formula & space group & case & theory & remark & result & experiment \\
\hline
rock-salt GaN & Fm-3m & - & derived from the RPA on a second structure type (on r2SCAN's orbitals) & - & absolute value of the energy difference with respect to the sphalerite-type structure in the random-phase approximation 464 meV per atom & - \\
CoO8W2Y & #2 & - & r2SCAN+U & - & atomic volume 11.7 Å^3/atom & - \\
NOZr3 & #148 & - & r²SCAN & - & E_f -1.95 eV atom⁻¹ & - \\
AsTe & #225 & - & r2SCAN+rVV10 & - & atomic volume 25.4 Å^3/atom & - \\
InPrTe2 & #166 & - & HSE06 & 4f levels left out & calculated direct band gap 1.14 eV & - \\
delafossite AgInO2 & #166 & (01-15) surface & r²SCAN & - & surface energy 1.01 J/m2 & - \\
B16Co5 & #51 & - & r²SCAN & - & bulk modulus K 275 GPa & - \\
As2GaLiO7 & #5 & - & r²SCAN & - & atomic volume 11.3 Å^3/atom & - \\
double perovskite InO6Sr2Ta & - & - & HSE06 & - & calculated direct band gap 6.07 eV & band gap = 3.84 eV (powder, diffuse reflectance) \\
Tl4SiS4 & Cc & - & HSE06, with r2SCAN's spin-orbit correction & - & calculated energy gap of the cell's light-absorbing material 2.27 eV & Tl4SiS4 (phase not stated): band gap = 2.2 eV \\
filled skutterudite As12Fe4La & #204 & - & r²SCAN & - & D_calc 7.31 g/cm³; formation energy ΔEcp relative to the most competing phases -19 meV per atom; crystal binding energy relative to isolated atoms 3.69 eV atom⁻¹; density of states at the Fermi level 0.41 per eV per atom & - \\
CsLiO2Zn & #119 & - & r²SCAN & - & net spin moment 0.00 μ_B/atom & - \\
4H-CSi & - & - & AFQMC on cohesion (with the RPA's size correction) & - & auxiliary-field QMC cohesive energy E_coh 6.47 eV atom⁻¹; proportion of the cohesion energy arising from correlation effects 31 % & CSi (zincblende, F-43m): cohesive energy = 6.15 eV per atom \\
ClTe & #12 & - & HSE06 & - & calculated direct band gap 1.58 eV & - \\
Li2MgHfO4 & I-4m2 & (100) surface & r²SCAN & - & IP 5.54 eV & - \\
MgP4 & P21/c & - & HSE06 & - & calculated Eg 1.20 eV & - \\
Ca2O8P2Sr & #166 & - & HSE06 & - & calculated direct band gap 7.45 eV & - \\
zinc-blende AlAs & #216 & - & r²SCAN & - & D_calc 3.70 g/cm³; formation energy ΔEcp relative to the most competing phases -626 meV per atom; crystal binding energy relative to isolated atoms 3.86 eV atom⁻¹ & density = 3.73 g/cm³ (300 K), cohesive energy = 178 kcal/mol (four-coordinate structure) \\
HgZn3Te4 & Pmn21 & - & G₀W₀@HSE06 & - & lowest direct HSE06+G0W0 bandgap 1.94 eV; excess of the smallest direct quasiparticle bandgap over the fundamental one in one-shot GW from HSE06 0.00 eV & - \\
As2Se2Te & #12 & (401) surface & r2SCAN+rVV10 & - & surface energy 0.22 J/m2 & - \\
ordered MgTe0.25Se0.75 & #166 & - & r2SCAN+rVV10 & - & E_f -1.33 eV atom⁻¹ & - \\
ClNSr2 & #166 & - & HSE06 & - & calculated Eg 2.92 eV & - \\
Mn2Sc & #63 & - & r²SCAN & - & atomic volume 16.7 Å^3/atom & - \\
Sr3TiVO7 & I4mm & - & r2SCAN+U & - & E_f -3.20 eV atom⁻¹ & - \\
Au2CdS3SeSi & #8 & - & HSE06 & - & calculated Eg 1.54 eV & - \\
BaO6SiTe & #149 & (11-24) surface & r2SCAN+rVV10 & - & surface energy 1.07 J/m2 & - \\
α-MnMoO4 & #12 & - & r2SCAN+U+rVV10 & - & E_f -2.02 eV atom⁻¹ & formation enthalpy = -1191.6 kJ/mol (monoclinic, 298 K) \\
TaNiSi & Pnma & - & r²SCAN & - & D_calc 11.19 g/cm³; formation energy ΔEcp relative to the most competing phases -48 meV per atom; crystal binding energy relative to isolated atoms 6.47 eV atom⁻¹; density of states at the Fermi level 0.53 per eV per atom & - \\
GeMoO2 & #166 & - & derived from the RPA on formation and cohesion (on r2SCAN's orbitals) & - & ΔEf per O atom (RPA) -2.43 eV & - \\
Nb14S5 & Pnma & - & r²SCAN & - & D_calc 7.76 g/cm³; formation energy ΔEcp relative to the most competing phases -10 meV per atom; crystal binding energy relative to isolated atoms 6.17 eV atom⁻¹; density of states at the Fermi level 0.50 per eV per atom & - \\
Bi2GeTe4 & #166 & - & optB86b-vdW & - & net spin moment 0.00 μ_B/atom & - \\
B2Ru3Y & #191 & - & r²SCAN & - & E_f -0.51 eV atom⁻¹ & - \\